With optB88-vdW, we obtain for Cu3IrCd8 (space group Pm-3m) a bulk modulus of 79 GPa. With PET-OMAD-S (machine-learned potential), we obtain for ordered RuAs1.5P0.5 (space group Pm, monoclinic) an energy of formation of -0.47 eV/atom. With WC, we obtain for ordered Ge0.5Si0.5O2 (space group I41md, tetragonal) (+3% biaxial strain parallel to (001)) a theoretical smallest direct gap of 2.889 eV. Calculations on Ag7Cu (space group Fmmm, orthorhombic) with EAM (force field) yield a bulk modulus of 112 GPa. Calculations on KBaHgBi (space group F-43m, cubic) with r2SCAN yield a mean electron mass of 0.20 m_e. Calculations on inverse Heusler Ti2FeGa (space group F-43m) with r2SCAN yield an energy of formation of -0.10 eV/atom. With r2SCAN, we obtain for bismuth oxyselenide (space group I4/mmm, tetragonal) (uniaxial [100] strain of -0.8%) a hole mass (harmonic mean over directions) of 0.508 m_e, an energy relative to the unstrained cell of 0.527 meV/atom and a uniaxial stress, positive in tension of -1.030 GPa. When unstrained Bi2O2Se (I4/mmm) is measured, the hole mass is 0.3 m_e (single crystal, transverse, ARPES). Calculations on Ta3In2S6 (space group R32, rhombohedral) with PBEsol yield a lattice constant a of 5.733 Å, a lattice constant c of 23.83 Å, a density of 7.087 g/cm³ and a mean distance to the nearest neighbour of 2.545 Å. Calculations on HfSeI2 (space group R3m) with HSE06 yield a theoretical smallest direct gap of 2.427 eV. With SCAN+rVV10, we obtain for ordered CdGe0.5Si0.5P2 (space group I-4, tetragonal) a hole mass (harmonic mean over directions) of 0.266 m_e. With HSE06, we obtain for Ga7N2P5 (space group I-4m2, tetragonal) (uniaxial [001] strain of +2.25%) a theoretical band gap of 1.09 eV. With r2SCAN, we obtain for Zn3Hg3S4Te2 (space group P3m1, trigonal) an energy of formation of -0.41 eV/atom. Calculations on lanthanum yttrium oxide (space group R-3, rhombohedral) (+0.75% biaxial strain parallel to (11-20)) with r2SCAN yield an energy relative to the unstrained cell of 0.956 meV/atom and a mean in-plane stress, positive in tension of 1.262 GPa. Calculations on Ca2Ti2SnO8 (space group C2/m, monoclinic) (uniaxial [001] strain of -1.5%) with DD-RSH-CAM yield a theoretical band gap of 6.51 eV. With PET-OMAD-S (machine-learned potential), we obtain for In5AlN4Sb2 (space group P3m1) (remark: without LO-TO splitting) a top optical phonon of 734 cm-1. With r2SCAN, we obtain for CoPd3Pt3 (space group R3m, rhombohedral) (ferromagnetic) (remark: doubtful) a volume of 14.6 Å³/atom. Calculations on Cd2PtSSe2 (space group P-3m1) with PBEsol yield a theoretical band gap of 0.00 eV. Calculations on Co2Pd2Mn (space group I4mm, tetragonal) with PBEsol yield a volume of 12.7 Å³/atom. Calculations on ScNiGa (space group P-62m, hexagonal) (uniaxial [1-100] strain of +1.5%) with PET-OMat-S (machine-learned potential) (remark: doubtful: it relaxed to a cell whose proportions differ from the given one's by over 8%) yield an energy relative to the unstrained cell of 1.247 meV/atom and a uniaxial stress, positive in tension of 1.760 GPa. Calculations on platinum disulfide (space group P63mc, hexagonal) (lattice parameters set to PbS2 values) with LDA (remark: doubtful: it relaxed to a cell whose proportions differ from the given one's by over 8%) yield a hole mass (harmonic mean over directions) of 0.889 m_e, an elastic constant C11 of 106.7 GPa, an elastic constant C12 of -3.15 GPa, an elastic constant C13 of -9.63 GPa and an elastic constant C33 of -9.24 GPa. Calculations on GeSc2S4 (space group F222, orthorhombic) with HSEsol yield a theoretical band gap of 0.91 eV. With SevenNet-l3i5+D3(BJ) (machine-learned potential), we obtain for sulfuryl chloride (space group Fdd2, orthorhombic) a volume of 21.3 Å³/atom. Calculations on ordered SnTe0.25S1.75 (space group P3m1, trigonal) with MACE-MPA-0+D3(BJ) (machine-learned potential) yield a volume of 23.6 Å³/atom. Calculations on FePTe (space group P21/c, monoclinic) with r2SCAN yield a shear modulus (Hill average) of 112.8 GPa, a Young's modulus (Hill average) of 262.5 GPa, a Poisson's ratio (Hill average) of 0.164, a longitudinal speed of sound in a polycrystal of 6.260 km/s and a transverse speed of sound in a polycrystal of 3.970 km/s. Calculations on SrPbMgH6 (space group P3m1) (+2.4% shear strain between [0001] and [1-100]) with SCAN0 yield a theoretical smallest direct gap of 3.892 eV and a median energy of the optical transitions of 6.217 eV. Calculations on La2Cu2Cd (space group Immm, orthorhombic) with r2SCAN yield a density of states within about 0.2 eV of the Fermi level of 0.706 states/eV per atom. With r2SCAN, we obtain for tetragonal dimolybdenum boride (space group I4/mcm, tetragonal) (-0.5% biaxial strain parallel to (001)) a lattice constant a of 5.519 Å, a lattice constant c of 4.774 Å, a density of 9.261 g/cm³, a mean distance to the nearest neighbour of 2.372 Å, a shortest distance from Mo to its first shell of neighbours of 2.372 Å and a longest distance from Mo to its first shell of neighbours of 3.034 Å. Experiment gives unstrained Mo2B (tetragonal, I4/mcm) a = 5.543 Å and a density of 9.2 g/cm³ (298 K). With DD-RSH-CAM, we obtain for La2STeH2 (space group P-3m1, trigonal) (+3% [1-100] uniaxial strain, lateral dimensions fixed) a theoretical smallest direct gap of 2.581 eV. Calculations on ordered Ga0.875Al0.125N (space group Cm, monoclinic) with PBEsol yield a volume of 11.2 Å³/atom. Calculations on PbHgS2 (space group I-42d) with SCAN yield a mean electron mass of 0.84 m_e. Calculations on TaZr2Ru4Ge2Si2 (space group Immm, orthorhombic) with PBEsol yield a lowest optical phonon at the zone centre (negative if imaginary) of 75.70 cm⁻¹. With LDA, we obtain for ordered Ni2Si0.5Ge0.5 (space group Pmn21, orthorhombic) (remark: doubtful: it includes the strain energy of another functional's geometry) an energy of formation of -0.49 eV/atom.